Relaxed structures from a DFT study of Pd on Ge's site in GeO2 (P42/mnm)

They can include metastable forms and reference structures, such as a clean host or a free molecule. Learned potentials proposed many of the starting structures, and made any amorphous part.

A periodic cell (Ge77O156Pd, charge -1, atomic moments summing to 1 μB), relaxed in r2SCAN:
234
Lattice="0 13.235 2.8701 -13.235 0 2.8701 8.8233 4.4117 11.4803" pbc="T T T"
Pd 0 0 0
O -5.274 0.861 1.433
Ge -2.201 2.201 1.444
O -0.86 5.275 1.434
O -0.888 0.891 1.537
O -7.472 1.353 2.871
O -3.09 1.365 2.886
O 1.364 1.363 2.874
O -11.773 1.459 2.87
O -10.111 3.125 2.87
O -5.755 3.066 2.872
O -1.365 3.091 2.886
Ge -8.802 4.433 2.87
Ge -4.41 4.41 2.87
Ge -0.004 4.417 2.873
O -7.468 5.767 2.87
O -3.065 5.756 2.872
O 1.35 5.763 2.873
O -5.767 7.469 2.87
O -1.353 7.473 2.871
Ge -4.433 8.803 2.87
Ge -0.003 8.829 2.87
O -3.124 10.111 2.87
O -1.461 11.776 2.87
O -9.655 0.87 4.316
Ge -10.996 2.24 4.305
Ge -6.617 2.21 4.308
Ge -2.208 2.208 4.309
Ge 2.205 2.206 4.302
O -12.367 3.58 4.317
O -7.943 3.572 4.314
O -3.557 3.557 4.31
O 0.859 3.56 4.308
O -9.664 5.294 4.313
O -5.272 5.273 4.305
O -0.857 5.279 4.311
Ge -11.027 6.62 4.306
Ge -6.62 6.62 4.311
Ge -2.21 6.618 4.308
Ge 2.205 6.621 4.305
O -3.572 7.943 4.314
O -7.966 7.966 4.306
O 0.858 7.962 4.305
O -9.682 9.682 4.306
O -5.293 9.664 4.313
O -0.869 9.656 4.315
Ge -6.62 11.027 4.307
Ge -2.24 10.997 4.305
O -3.58 12.367 4.317
O 0.886 12.348 4.403
O -5.755 3.064 5.745
O -1.349 3.068 5.744
O 3.064 3.065 5.737
Ge -8.817 4.421 5.743
Ge -4.413 4.414 5.74
Ge 0 4.414 5.74
O -7.474 5.764 5.746
O -3.064 5.755 5.745
O 1.347 5.761 5.741
O -10.171 7.482 5.743
O -5.764 7.474 5.746
O -1.35 7.472 5.746
O 3.063 7.478 5.742
Ge -8.828 8.828 5.742
Ge -4.421 8.817 5.744
Ge 0.001 8.82 5.742
O -11.893 10.176 5.739
O -7.482 10.171 5.743
O -10.176 11.894 5.739
O -5.763 11.886 5.743
O -1.364 11.873 5.744
Ge -8.828 13.239 5.74
Ge -4.418 13.239 5.743
O -10.155 3.081 5.75
O 1.363 10.147 5.753
O -3.08 10.155 5.751
Ge -0.001 13.237 5.757
Ge -6.616 2.207 7.179
Ge -2.206 2.206 7.175
O -7.96 3.559 7.178
O -3.553 3.553 7.172
O 0.859 3.554 7.174
O 5.265 3.551 7.172
O -9.679 5.278 7.179
O -5.272 5.273 7.172
O -0.857 5.271 7.176
O 3.546 5.268 7.172
Ge -6.621 6.621 7.181
Ge -2.207 6.617 7.179
Ge 2.205 6.617 7.175
O -7.968 7.968 7.177
O -3.558 7.96 7.178
O 0.856 7.958 7.179
O -9.684 9.684 7.176
O -5.277 9.68 7.179
O -0.86 9.677 7.178
O 3.556 9.68 7.181
Ge -11.035 11.036 7.18
Ge -6.622 11.031 7.176
Ge -2.206 11.031 7.172
Ge 2.207 11.028 7.176
O -7.962 12.377 7.175
O -3.56 12.376 7.179
O 0.859 12.375 7.194
O -5.278 14.093 7.181
O -0.86 14.096 7.195
O -5.758 3.063 8.609
O -1.343 3.063 8.606
O 3.06 3.062 8.605
Ge -8.824 4.412 8.611
Ge -4.411 4.412 8.602
Ge 0.002 4.412 8.609
Ge 4.408 4.413 8.608
O -7.479 5.761 8.61
O -3.063 5.758 8.608
O 1.349 5.759 8.61
O 5.737 5.774 8.597
O -5.761 7.48 8.61
O -1.347 7.476 8.613
O 3.066 7.475 8.609
Ge -8.827 8.827 8.611
Ge -4.411 8.825 8.611
Ge 0 8.822 8.61
Ge 4.416 8.82 8.61
O -7.478 10.172 8.612
O -3.065 10.171 8.608
O 1.35 10.167 8.611
O -10.148 11.873 8.623
O -5.761 11.888 8.611
O -1.348 11.889 8.613
O 3.068 11.885 8.611
Ge -8.819 13.234 8.613
Ge -4.414 13.235 8.611
Ge 0 13.235 8.618
Ge 4.413 13.235 8.61
O -7.471 14.585 8.616
O -3.068 14.584 8.614
O 1.347 14.583 8.612
O -3.551 3.551 10.026
O 0.867 3.554 10.04
O -5.271 5.271 10.027
O -0.852 5.271 10.042
O 3.551 5.27 10.046
Ge -6.618 6.619 10.045
Ge -2.206 6.616 10.048
Ge 2.21 6.616 10.045
Ge 6.624 6.611 10.041
O -7.967 7.967 10.04
O -3.552 7.97 10.042
O 0.866 7.967 10.042
O 5.272 7.963 10.045
O -5.267 9.689 10.042
O -0.853 9.687 10.042
O 3.556 9.679 10.044
Ge -6.617 11.03 10.045
Ge -2.205 11.03 10.042
Ge 2.209 11.026 10.04
O -7.958 12.379 10.049
O -3.554 12.376 10.044
O 0.861 12.374 10.048
O 5.267 12.369 10.042
O -9.676 14.095 10.048
O -5.271 14.092 10.047
O -0.858 14.094 10.049
O 3.548 14.088 10.042
Ge 2.205 15.44 10.041
Ge -4.411 4.41 11.463
Ge 0.006 4.408 11.477
Ge 4.417 4.408 11.481
O -3.048 5.774 11.477
O 1.352 5.761 11.477
O 5.765 5.753 11.481
O -5.774 7.5 11.467
O -1.331 7.491 11.47
O 3.07 7.476 11.477
O 7.482 7.471 11.481
Ge -4.413 8.827 11.478
Ge 0.009 8.829 11.477
Ge 4.416 8.819 11.479
O -7.474 10.169 11.479
O -3.061 10.175 11.475
O 1.353 10.173 11.475
O 5.759 10.165 11.477
O -5.759 11.886 11.48
O -1.348 11.892 11.476
O 3.062 11.883 11.475
Ge -4.412 13.233 11.48
Ge 0.002 13.233 11.481
Ge 4.406 13.226 11.477
O -7.476 14.582 11.483
O -3.063 14.579 11.476
O 1.343 14.582 11.476
O 5.744 14.566 11.47
O -5.297 5.298 12.817
O -0.831 5.28 12.904
Ge -2.171 6.65 12.915
Ge 2.209 6.62 12.914
O -3.542 7.991 12.905
O 0.882 7.982 12.908
O 5.271 7.965 12.915
O -5.27 9.685 12.916
O -0.839 9.704 12.906
O 3.555 9.681 12.914
Ge -6.616 11.025 12.915
Ge -2.202 11.029 12.913
Ge 2.208 11.027 12.909
Ge 6.615 11.027 12.914
O -3.554 12.368 12.91
O 0.861 12.374 12.915
O 5.252 12.353 12.908
O -5.271 14.087 12.912
O -0.854 14.089 12.91
O 3.531 14.075 12.906
O 7.956 14.067 12.904
Ge -6.616 15.441 12.919
Ge -2.203 15.439 12.911
Ge 2.206 15.437 12.913
Ge 6.585 15.407 12.916
O 5.243 16.777 12.905
O -3.059 10.174 14.349
O -5.761 11.884 14.348
O -1.346 11.891 14.349
Ge -4.408 13.229 14.348
O -3.046 14.556 14.334
O 1.344 14.581 14.349
O -5.775 16.283 14.347
O -1.321 16.282 14.334
O 3.061 16.294 14.35
Ge -4.408 8.818 14.351
Ge -0.002 13.236 14.35
O -3.523 16.756 15.684
O -3.551 12.372 15.787
Ge -2.211 15.446 15.777
O 0.863 16.786 15.787

A periodic cell (Ge31O64Pd), relaxed in HSE06 with forces of up to 0.27 eV/Å left:
96
Lattice="0 8.8233 -5.7402 8.8233 0 -5.7402 -8.8233 0 -5.7402" pbc="T T T"
O 0.869 7.954 -15.714
O -1.361 7.465 -14.343
O 0.854 3.558 -12.92
O -0.856 5.263 -12.914
Ge -2.208 6.617 -12.913
Ge 2.207 6.616 -12.916
O -3.563 7.968 -12.914
O 0.853 7.969 -12.905
O 5.265 7.969 -12.92
Pd 0 -0.001 -11.477
O -1.346 3.05 -11.482
Ge 0.002 4.409 -11.481
O -3.062 5.762 -11.481
O 1.356 5.762 -11.482
O -5.777 7.48 -11.482
O -1.355 7.471 -11.482
O 3.062 7.469 -11.482
Ge 4.415 8.822 -11.482
Ge -2.207 6.618 -10.05
O 0.855 7.968 -10.059
O -0.869 0.872 -9.975
Ge -2.212 2.212 -10.042
Ge 2.212 2.214 -10.04
O -3.559 3.559 -10.049
O 0.854 3.557 -10.043
O 5.263 3.56 -10.048
O -5.266 5.267 -10.049
O -0.856 5.263 -10.05
O 3.559 5.266 -10.048
Ge -6.612 6.614 -10.042
Ge 2.208 6.616 -10.046
Ge 6.61 6.612 -10.04
O -3.563 7.968 -10.05
O 5.266 7.97 -10.043
Ge -0.001 0.001 -8.585
O -3.069 1.359 -8.607
O 1.359 1.36 -8.603
O 5.755 1.358 -8.616
O -5.761 3.065 -8.616
O -1.36 3.07 -8.606
O 3.063 3.065 -8.609
O 7.465 3.07 -8.616
Ge -4.412 4.413 -8.611
Ge -0.001 4.413 -8.612
Ge 4.411 4.413 -8.612
O -7.466 5.756 -8.606
O -3.064 5.76 -8.615
O 1.358 5.755 -8.617
O 5.76 5.76 -8.609
O -5.756 7.467 -8.606
O -1.36 7.466 -8.62
O 3.068 7.467 -8.616
O -5.266 0.856 -7.18
O -0.855 0.856 -7.165
O 3.562 0.857 -7.174
Ge -6.611 2.214 -7.184
Ge -2.209 2.209 -7.176
Ge 2.207 2.208 -7.173
Ge 6.612 2.211 -7.181
O -3.56 3.56 -7.175
O 0.855 3.562 -7.174
O 5.265 3.558 -7.175
O -5.265 5.265 -7.176
O -0.855 5.268 -7.18
O 3.557 5.268 -7.175
Ge -2.214 6.611 -7.184
Ge 2.209 6.614 -7.182
O 0.866 7.956 -7.248
Ge -4.417 0.003 -5.741
Ge 0 0.001 -5.741
O 5.775 1.345 -5.741
O -7.448 1.376 -5.743
O -3.062 1.357 -5.742
O 1.353 1.354 -5.742
O -5.761 3.065 -5.742
O -1.357 3.064 -5.742
O 3.062 3.064 -5.741
Ge -4.412 4.413 -5.742
Ge -0.003 4.417 -5.742
Ge 4.411 4.413 -5.743
O -3.064 5.76 -5.742
O 1.345 5.776 -5.742
O -1.377 7.45 -5.743
O -5.267 0.857 -4.303
O -0.856 0.857 -4.319
O 3.562 0.857 -4.31
Ge -2.209 2.209 -4.306
Ge 2.206 2.208 -4.311
O 0.855 3.563 -4.31
O -0.855 5.268 -4.304
Ge -4.412 0.001 -2.872
Ge 0 0.001 -2.901
Ge 4.411 0.001 -2.872
O 1.359 1.36 -2.879
Ge -0.001 4.413 -2.872
O -0.868 0.87 -1.508

A periodic cell (Ge31O64Pd, charge -1, net moment 1 μB), relaxed in HSE06:
96
Lattice="0 8.8233 -5.7402 8.8233 0 -5.7402 -8.8233 0 -5.7402" pbc="T T T"
O 0.88 7.947 -15.694
O -1.365 7.461 -14.35
O 0.861 3.578 -12.926
O -0.857 5.268 -12.915
Ge -2.203 6.623 -12.92
Ge 2.212 6.617 -12.92
O -3.559 7.968 -12.914
O 0.856 7.972 -12.906
O 5.25 7.967 -12.926
O -1.342 3.053 -11.484
Ge 0.003 4.409 -11.484
O -3.058 5.767 -11.484
O 1.356 5.765 -11.484
O -5.774 7.485 -11.484
O -1.352 7.475 -11.484
O 3.063 7.474 -11.485
Ge 2.235 2.238 -10.05
O -3.554 3.559 -10.055
O -5.267 5.273 -10.055
O -0.857 5.268 -10.053
Ge 6.591 6.593 -10.05
O -3.559 7.968 -10.053
O 0.857 7.971 -10.063
Ge -2.195 2.2 -10.041
O 0.86 3.577 -10.042
O 5.27 3.558 -10.035
O 3.557 5.273 -10.036
Ge -6.626 6.632 -10.043
Ge -2.203 6.623 -10.048
Ge 2.213 6.616 -10.05
O 5.251 7.968 -10.042
O -0.88 0.888 -9.949
Ge 0 0.005 -8.599
O -3.073 1.364 -8.605
O 1.369 1.37 -8.609
O 5.752 1.362 -8.621
O -5.753 3.074 -8.622
O -1.36 3.08 -8.605
O 3.071 3.074 -8.606
O 7.466 3.078 -8.621
Ge -4.41 4.416 -8.618
Ge 0.002 4.416 -8.614
Ge 4.413 4.415 -8.61
O -7.463 5.754 -8.607
O -3.067 5.757 -8.622
O 1.363 5.751 -8.623
O 5.756 5.757 -8.606
O -5.749 7.469 -8.607
O -1.366 7.462 -8.618
O 3.076 7.467 -8.623
O 0.883 7.943 -7.279
O -5.248 0.864 -7.186
O -0.854 0.86 -7.165
O 3.562 0.863 -7.175
Ge -6.588 2.238 -7.177
Ge -2.21 2.215 -7.178
Ge 2.206 2.208 -7.179
Ge 6.629 2.2 -7.185
O -3.554 3.558 -7.192
O 0.86 3.563 -7.175
O 5.27 3.558 -7.173
O -5.267 5.273 -7.192
O -0.857 5.255 -7.186
O 3.557 5.272 -7.173
Ge -2.232 6.593 -7.178
Ge 2.198 6.631 -7.187
Ge -4.417 0.005 -5.744
Ge 0.002 0.004 -5.744
Ge 4.42 0.003 -5.744
O 5.777 1.346 -5.743
O -3.059 1.357 -5.743
O 1.355 1.356 -5.744
O -7.353 1.471 -5.744
O -5.709 3.118 -5.744
O -1.352 3.066 -5.743
O 3.061 3.064 -5.744
Ge -4.41 4.416 -5.744
Ge 0 4.422 -5.744
Ge 4.413 4.416 -5.744
O -3.111 5.713 -5.744
O 1.345 5.778 -5.744
O -1.467 7.36 -5.744
O -5.247 0.864 -4.302
O -0.853 0.86 -4.322
O 3.562 0.863 -4.313
Ge -2.209 2.214 -4.308
Ge 2.206 2.208 -4.309
O 0.86 3.564 -4.313
O -0.858 5.254 -4.302
Ge -4.41 0.004 -2.874
Ge 0.003 0.003 -2.889
Ge 4.413 0.004 -2.874
O 1.369 1.37 -2.878
Ge 0.002 4.416 -2.874
O -0.877 0.884 -1.534
Pd 0.002 0.004 -0.004

A periodic cell (Ge31O64Pd, charge -2, net moment 2 μB), relaxed in HSE06:
96
Lattice="0 8.8233 -5.7402 8.8233 0 -5.7402 -8.8233 0 -5.7402" pbc="T T T"
O 0.919 7.904 -15.583
O -1.374 7.452 -14.339
O 0.846 3.562 -12.923
O -0.859 5.265 -12.91
Ge -2.206 6.619 -12.918
Ge 2.21 6.614 -12.913
O -3.56 7.966 -12.91
O 0.856 7.967 -12.887
O 5.262 7.978 -12.923
O -1.349 3.05 -11.482
Ge -0.006 4.396 -11.482
O -3.062 5.763 -11.482
O 1.356 5.752 -11.482
O -5.775 7.476 -11.482
O -1.359 7.466 -11.482
O 3.071 7.468 -11.482
Ge -4.429 8.819 -11.482
Ge 2.225 2.227 -10.05
O -3.556 3.556 -10.052
O -5.268 5.269 -10.052
O -0.859 5.265 -10.053
Ge 2.21 6.614 -10.051
Ge 6.597 6.598 -10.05
O -3.56 7.966 -10.053
O 0.856 7.967 -10.076
Ge -2.187 2.187 -10.025
O 0.846 3.562 -10.041
O 5.265 3.559 -10.04
O 3.558 5.267 -10.04
Ge -6.638 6.638 -10.025
Ge -2.207 6.618 -10.045
O 5.262 7.977 -10.041
O -0.92 0.922 -9.842
Ge -0.001 0.001 -8.601
O -3.113 1.384 -8.584
O 1.372 1.374 -8.599
O 5.711 1.384 -8.64
O -5.754 3.072 -8.616
O -1.384 3.114 -8.584
O 3.07 3.072 -8.607
O 7.44 3.113 -8.64
Ge -4.412 4.413 -8.613
Ge 0 4.413 -8.612
Ge 4.411 4.413 -8.61
O -7.441 5.712 -8.584
O 1.383 5.712 -8.64
O -3.071 5.754 -8.616
O 5.752 5.754 -8.607
O -5.712 7.441 -8.584
O 3.111 7.441 -8.64
O -1.374 7.452 -8.625
O 0.919 7.904 -7.381
O -5.263 0.848 -7.183
O 3.559 0.86 -7.17
Ge -6.598 2.227 -7.173
Ge -2.211 2.212 -7.173
Ge 2.205 2.207 -7.178
Ge 6.637 2.187 -7.199
O -3.559 3.559 -7.184
O 0.858 3.561 -7.17
O 5.267 3.556 -7.172
O -5.266 5.266 -7.184
O -0.847 5.264 -7.183
O 3.555 5.269 -7.172
Ge -2.227 6.598 -7.173
Ge 2.186 6.638 -7.199
O -0.857 0.858 -7.147
Ge -0.001 0.001 -5.742
Ge 4.428 0.007 -5.742
O 5.774 1.349 -5.741
O -3.073 1.358 -5.742
O 1.358 1.359 -5.742
O -7.357 1.468 -5.742
O -5.712 3.113 -5.742
O -1.357 3.073 -5.742
O 3.061 3.063 -5.742
Ge -4.412 4.413 -5.742
Ge 0.005 4.43 -5.742
Ge 4.411 4.413 -5.742
O -3.112 5.712 -5.742
O 1.348 5.776 -5.741
O -1.467 7.358 -5.742
O -5.263 0.848 -4.301
O -0.857 0.858 -4.336
O 3.559 0.86 -4.313
Ge -2.211 2.212 -4.311
Ge 2.205 2.207 -4.305
O 0.858 3.561 -4.313
O -0.847 5.263 -4.301
Ge -4.412 0.001 -2.872
Ge 0 0.001 -2.882
Ge 4.411 0.001 -2.872
O 1.372 1.374 -2.885
Ge -0.001 4.413 -2.872
O -0.921 0.921 -1.641
Pd -0.001 0.001 -0.001

A periodic cell (Ge31O64Pd, charge +2), relaxed in HSE06 with forces of up to 0.14 eV/Å left:
96
Lattice="0 8.8233 -5.7402 8.8233 0 -5.7402 -8.8233 0 -5.7402" pbc="T T T"
O 1.13 8.372 -15.853
O -1.296 7.477 -14.392
O 0.873 3.512 -12.925
O -0.831 5.254 -12.935
Ge -2.178 6.634 -12.933
Ge 2.185 6.635 -12.937
O -3.548 7.992 -12.928
O 0.84 8.014 -12.94
O 5.241 7.953 -12.933
O 2.93 2.925 -11.473
O -1.33 3.027 -11.492
Ge 0.007 4.393 -11.489
Ge 4.415 4.456 -11.48
O -3.037 5.766 -11.507
O 1.336 5.759 -11.504
O 7.318 7.426 -11.534
O -5.722 7.46 -11.49
O -1.332 7.468 -11.502
O 3.045 7.462 -11.498
Pd 8.663 8.754 -11.522
O 1.486 0.679 -10.897
O 0.85 3.489 -10.052
O -3.527 3.567 -10.062
O 5.218 3.557 -10.056
O -5.202 5.228 -10.065
O -0.845 5.238 -10.058
O 3.523 5.242 -10.06
Ge -6.443 6.507 -10.068
Ge -2.19 6.615 -10.079
Ge 2.189 6.613 -10.062
O -3.548 7.963 -10.053
O 0.857 7.971 -10.062
O -0.937 0.852 -9.971
Ge -2.241 2.219 -10.044
Ge 6.569 6.608 -10.05
O 5.245 7.965 -10.045
Ge 2.265 2.245 -9.905
O -5.712 3.095 -8.691
O -7.49 5.829 -8.67
Ge -0.023 8.808 -8.659
O -3.103 1.375 -8.596
O 5.761 1.371 -8.615
O -1.368 3.058 -8.596
Ge -4.36 4.411 -8.613
Ge -0.007 4.401 -8.607
Ge 4.415 4.439 -8.613
O -3.07 5.74 -8.638
O 1.352 5.745 -8.624
O 5.763 5.78 -8.612
O -1.373 7.447 -8.645
O -5.75 7.459 -8.635
O 3.048 7.463 -8.617
Ge 4.395 8.82 -8.615
Ge -0.08 0.135 -8.517
O 1.33 1.42 -8.515
O 3.078 3.097 -8.547
Ge -6.502 2.307 -7.318
O 0.815 7.946 -7.258
O -5.32 0.853 -7.163
O 3.551 0.856 -7.171
Ge -2.243 2.23 -7.163
Ge 6.596 2.226 -7.184
O -3.609 3.54 -7.155
O 5.282 3.573 -7.192
O -5.307 5.222 -7.189
O -0.87 5.271 -7.186
O 3.565 5.27 -7.171
Ge -2.251 6.585 -7.227
Ge 2.208 6.608 -7.188
O -0.904 0.887 -7.115
Ge 2.215 2.228 -7.118
O 0.86 3.593 -7.15
Ge 4.46 4.4 -5.77
O -3.097 5.75 -5.757
Ge -4.388 0.009 -5.731
Ge -0.001 0 -5.728
Ge 4.4 0 -5.748
O -3.082 1.367 -5.735
O 1.336 1.361 -5.73
O 5.761 1.351 -5.748
O -1.381 3.082 -5.736
O 3.078 3.069 -5.728
Ge -0.027 4.427 -5.744
O 1.336 5.84 -5.712
O 3.543 0.849 -4.31
O -5.203 0.898 -4.255
O -0.858 0.86 -4.319
Ge -2.217 2.218 -4.308
Ge 2.195 2.197 -4.337
O 0.859 3.583 -4.315
O -0.876 5.285 -4.321
Ge -4.382 0.01 -2.862
O 1.37 1.379 -2.865
O -1.361 3.075 -2.886
Ge -0.018 4.413 -2.896
O -0.918 0.855 -1.544

A periodic cell (Ge31O64Pd, charge +2), relaxed in DD-RSH-CAM with forces of up to 0.33 eV/Å left:
96
Lattice="0 8.8233 -5.7402 8.8233 0 -5.7402 -8.8233 0 -5.7402" pbc="T T T"
O 1.109 8.385 -15.851
O -1.308 7.479 -14.388
O 0.874 3.519 -12.93
O -0.826 5.251 -12.937
Ge -2.18 6.633 -12.933
Ge 2.186 6.633 -12.937
O -3.556 7.993 -12.928
O 0.833 8.017 -12.939
O 5.239 7.956 -12.935
O 2.912 2.906 -11.474
O -1.333 3.025 -11.494
Ge 0.009 4.392 -11.49
Ge 4.43 4.468 -11.479
O -3.032 5.766 -11.508
O 1.341 5.761 -11.503
O 7.316 7.422 -11.535
O -5.731 7.463 -11.487
O -1.338 7.466 -11.502
O 3.04 7.461 -11.498
Pd 8.652 8.749 -11.525
O 1.457 0.683 -10.874
O -3.529 3.567 -10.063
O 5.216 3.563 -10.058
O -5.191 5.228 -10.066
O -0.839 5.236 -10.058
O 3.53 5.242 -10.062
Ge -6.432 6.499 -10.067
Ge -2.191 6.615 -10.081
Ge 2.19 6.612 -10.061
O -3.552 7.965 -10.054
O 0.851 7.973 -10.06
O -0.942 0.846 -9.969
Ge -2.241 2.219 -10.043
O 0.85 3.495 -10.049
Ge 6.568 6.61 -10.048
O 5.242 7.967 -10.045
Ge 2.263 2.239 -9.902
O -5.711 3.099 -8.693
O -7.476 5.824 -8.669
Ge -0.026 8.804 -8.657
O -3.098 1.377 -8.594
O 5.762 1.375 -8.617
O -1.372 3.056 -8.597
Ge -4.355 4.412 -8.612
Ge -0.007 4.401 -8.607
Ge 4.414 4.438 -8.614
O -3.065 5.742 -8.636
O 1.356 5.749 -8.623
O 5.768 5.781 -8.614
O -1.378 7.442 -8.648
O -5.752 7.454 -8.635
O 3.044 7.463 -8.616
Ge 4.397 8.822 -8.615
Ge -0.084 0.138 -8.514
O 1.333 1.421 -8.512
O 3.076 3.091 -8.549
Ge -6.498 2.311 -7.326
O 0.806 7.949 -7.255
O -5.31 0.856 -7.167
O 3.556 0.853 -7.171
Ge -2.243 2.23 -7.162
Ge 6.594 2.228 -7.186
O -3.607 3.544 -7.154
O 0.853 3.594 -7.151
O 5.279 3.574 -7.193
O -5.295 5.221 -7.186
O -0.867 5.268 -7.185
O 3.573 5.267 -7.172
Ge -2.249 6.587 -7.227
Ge 2.211 6.607 -7.188
O -0.9 0.888 -7.114
Ge 2.213 2.227 -7.119
Ge 4.463 4.399 -5.771
O -3.091 5.754 -5.756
Ge -4.388 0.011 -5.732
Ge -0.002 -0.001 -5.727
Ge 4.401 0.001 -5.749
O -3.079 1.37 -5.734
O 1.343 1.363 -5.729
O 5.764 1.356 -5.75
O -1.385 3.078 -5.734
O 3.073 3.067 -5.729
Ge -0.027 4.426 -5.744
O 1.352 5.835 -5.714
O 3.549 0.847 -4.312
O -5.207 0.89 -4.255
O -0.854 0.855 -4.318
Ge -2.217 2.218 -4.308
Ge 2.198 2.197 -4.338
O 0.853 3.584 -4.317
O -0.869 5.285 -4.321
Ge -4.383 0.01 -2.864
O 1.378 1.385 -2.868
O -1.365 3.072 -2.887
Ge -0.017 4.411 -2.896
O -0.919 0.851 -1.544

A periodic cell (Ge31O64Pd), relaxed in DD-RSH-CAM with forces of up to 0.17 eV/Å left:
96
Lattice="0 8.8233 -5.7402 8.8233 0 -5.7402 -8.8233 0 -5.7402" pbc="T T T"
O 0.864 7.959 -15.714
O -1.362 7.463 -14.342
O 0.851 3.561 -12.919
O -0.853 5.259 -12.915
Ge -2.208 6.617 -12.914
Ge 2.209 6.615 -12.914
O -3.566 7.972 -12.914
O 0.852 7.971 -12.904
O 5.263 7.973 -12.919
O -1.35 3.047 -11.482
Ge 0 4.409 -11.482
O -3.059 5.765 -11.482
O 1.357 5.763 -11.482
O -5.779 7.476 -11.482
O -1.358 7.467 -11.482
O 3.06 7.467 -11.482
Ge -2.208 6.617 -10.05
O 0.851 7.972 -10.059
O -0.865 0.866 -9.974
Ge -2.211 2.212 -10.043
Ge 2.213 2.214 -10.035
O -3.562 3.562 -10.048
O 0.85 3.561 -10.044
O 5.26 3.563 -10.048
O -5.263 5.264 -10.048
O -0.853 5.259 -10.049
O 3.563 5.262 -10.049
Ge -6.613 6.614 -10.043
Ge 2.208 6.615 -10.05
Ge 6.609 6.611 -10.035
O -3.566 7.972 -10.049
O 5.262 7.973 -10.044
Ge -0.001 0.001 -8.581
O -3.064 1.362 -8.606
O 1.361 1.362 -8.602
O 5.759 1.362 -8.618
O -5.762 3.063 -8.616
O -1.362 3.065 -8.606
O 3.061 3.063 -8.607
O 7.461 3.065 -8.618
Ge -4.412 4.413 -8.611
Ge -0.001 4.413 -8.612
Ge 4.411 4.413 -8.613
O -7.463 5.761 -8.606
O -3.062 5.762 -8.616
O 1.362 5.76 -8.618
O 5.761 5.762 -8.607
O -5.761 7.463 -8.606
O -1.363 7.463 -8.622
O 3.063 7.463 -8.618
O -5.264 0.853 -7.179
O -0.853 0.854 -7.164
O 3.565 0.854 -7.174
Ge -6.611 2.214 -7.189
Ge -2.21 2.21 -7.174
Ge 2.207 2.208 -7.174
Ge 6.611 2.212 -7.181
O -3.564 3.564 -7.175
O 0.851 3.566 -7.174
O 5.261 3.562 -7.175
O -5.261 5.262 -7.175
O -0.851 5.265 -7.179
O 3.561 5.263 -7.175
Ge -2.213 6.612 -7.188
Ge 2.211 6.613 -7.181
O 0.865 7.958 -7.25
Ge -4.416 0.002 -5.742
Ge -0.001 0.001 -5.742
Ge 4.415 0 -5.742
O 5.778 1.35 -5.742
O -7.444 1.38 -5.741
O -3.061 1.358 -5.741
O 1.357 1.358 -5.741
O -5.767 3.058 -5.742
O -1.358 3.062 -5.742
O 3.058 3.06 -5.742
Ge -4.412 4.413 -5.742
Ge -0.001 4.417 -5.742
Ge 4.411 4.413 -5.741
O -3.058 5.767 -5.742
O 1.349 5.779 -5.742
O -1.38 7.445 -5.741
O -5.264 0.853 -4.304
O -0.853 0.853 -4.319
O 3.565 0.853 -4.309
Ge -2.209 2.21 -4.31
Ge 2.207 2.208 -4.31
O 0.852 3.566 -4.309
O -0.852 5.264 -4.304
Ge -4.412 0.001 -2.871
Ge -0.001 0.001 -2.901
Ge 4.411 0.001 -2.872
O 1.361 1.362 -2.882
Ge -0.001 4.413 -2.871
O -0.866 0.867 -1.51
Pd -0.001 0.002 -0.005

A periodic cell (Ge31O64Pd, charge -1, net moment 1 μB), relaxed in DD-RSH-CAM:
96
Lattice="0 8.8233 -5.7402 8.8233 0 -5.7402 -8.8233 0 -5.7402" pbc="T T T"
O 0.877 7.95 -15.692
O -1.37 7.457 -14.35
O 0.858 3.582 -12.925
O -0.854 5.264 -12.915
Ge -2.203 6.623 -12.92
Ge 2.212 6.616 -12.919
O -3.562 7.971 -12.915
O 0.853 7.975 -12.906
O 5.246 7.97 -12.925
O -1.344 3.049 -11.484
Ge 0.002 4.41 -11.484
O -3.055 5.771 -11.484
O 1.359 5.769 -11.484
O -5.778 7.483 -11.484
O -1.356 7.471 -11.484
O 3.059 7.471 -11.485
Ge 2.238 2.241 -10.051
O -3.557 3.562 -10.055
O -5.264 5.27 -10.055
O -0.854 5.264 -10.053
Ge 6.588 6.59 -10.051
O -3.562 7.971 -10.053
O 0.854 7.975 -10.063
Ge -2.193 2.198 -10.04
O 0.857 3.582 -10.042
O 5.267 3.561 -10.035
O 3.56 5.27 -10.035
Ge -6.628 6.634 -10.042
Ge -2.203 6.623 -10.048
Ge 2.213 6.616 -10.05
O 5.246 7.971 -10.043
O -0.877 0.884 -9.948
Ge 0 0.005 -8.598
O -3.069 1.366 -8.605
O 1.373 1.375 -8.609
O 5.757 1.365 -8.621
O -5.755 3.072 -8.622
O -1.361 3.075 -8.605
O 3.068 3.072 -8.606
O 7.464 3.073 -8.621
Ge -4.41 4.416 -8.618
Ge 0.002 4.416 -8.614
Ge 4.413 4.415 -8.61
O -7.461 5.758 -8.607
O -3.066 5.759 -8.621
O 1.364 5.756 -8.623
O 5.758 5.759 -8.606
O -5.753 7.467 -8.607
O -1.37 7.457 -8.618
O 3.072 7.465 -8.623
O 0.88 7.947 -7.28
O -5.243 0.861 -7.185
O -0.851 0.857 -7.165
O 3.566 0.86 -7.175
Ge -6.585 2.241 -7.177
Ge -2.21 2.215 -7.178
Ge 2.206 2.208 -7.179
Ge 6.631 2.198 -7.186
O -3.557 3.562 -7.193
O 0.857 3.567 -7.175
O 5.267 3.562 -7.173
O -0.854 5.25 -7.185
O -5.264 5.27 -7.193
O 3.56 5.269 -7.173
Ge -2.235 6.59 -7.177
Ge 2.196 6.633 -7.188
Ge -4.415 0.005 -5.744
Ge 0.002 0.004 -5.744
Ge 4.418 0.003 -5.744
O 5.781 1.348 -5.743
O -3.056 1.36 -5.743
O 1.358 1.36 -5.744
O -7.343 1.481 -5.744
O -5.707 3.12 -5.744
O -1.355 3.062 -5.744
O 3.058 3.061 -5.744
Ge -4.41 4.416 -5.744
Ge 0.001 4.421 -5.744
Ge 4.413 4.416 -5.744
O -3.113 5.712 -5.744
O 1.347 5.783 -5.744
O -1.477 7.35 -5.744
O -5.243 0.861 -4.302
O -0.85 0.856 -4.322
O 3.565 0.86 -4.313
Ge -2.209 2.215 -4.309
Ge 2.206 2.208 -4.308
O 0.857 3.567 -4.312
O -0.855 5.249 -4.303
Ge -4.41 0.004 -2.874
Ge 0.003 0.003 -2.889
Ge 4.413 0.004 -2.874
O 1.373 1.375 -2.878
Ge 0.001 4.416 -2.874
O -0.874 0.881 -1.536
Pd 0.001 0.004 -0.004
